Calculated properties

compound, symmetry, system, functional, remark, result, observed
rhombohedral MgO₆Sc₂Si, No. 148, -, PBEsol, doubtful, reciprocal of the direction-averaged inverse hole effective mass 2.380 m_0, -
fcc Fe, -, -, r2SCAN, -, volume 12.1 Å^3/atom, volume 11.89 Å³/atom (diffraction)
trigonal PtS₈Ti₃, No. 164, -, LDA, -, computed E_g 0.00 eV, -
InGaSeTe, R3m, -, rVV10, -, volume 31.1 Å^3/atom, -
rhombohedral ordered Ba₀.₅Sr₀.₅S₀.₅Te₀.₅, No. 160, -, PET-MAD-S 1.6+D3(BJ) (machine-learned potential), -, frequency of the lowest Γ-point optical mode (negative values denote imaginary frequencies) 84.56 cm^-1, -
tetragonal Ba₂CdPb₇, No. 115, -, mBEEF, -, electronic DOS in a window of about ±0.2 eV centered on the Fermi energy 0.479 states/eV per atom, -
CaAu5Ge2, Immm, -, r2SCAN, -, electronic DOS in a window of about ±0.2 eV centered on the Fermi energy 0.303 states/eV per atom, -
Si, Ia-3, +2.4% uniaxial strain along [001], MS0, -, elastic strain energy 6.101 meV/atom; uniaxial normal stress (compression negative) 4.562 GPa, -
tetragonal CrN, No. 139, -, optB86b-vdW, -, electronic DOS in a window of about ±0.4 eV centered on the Fermi energy 0.789 states/eV per atom; largest local spin magnetic moment μ_spin 2.219 μ_B, "CrN (phase not stated): ordered moment 2.4 μB (for Cr, 77 K)"
tetragonal O₂Pb, No. 87, -, HSE06, -, "computed direct gap E_g,dir 1.503 eV", -
rhombohedral ordered ZnS₀.₆Se₀.₄, No. 160, "ε = -2.25% along [0001], all other strain components zero", r2SCANh, -, computed E_g 2.81 eV, -
trigonal Pt₃SnTe₈, No. 164, "+2% biaxial strain in (0001), no Poisson relaxation", LDA, -, computed E_g 0.00 eV, -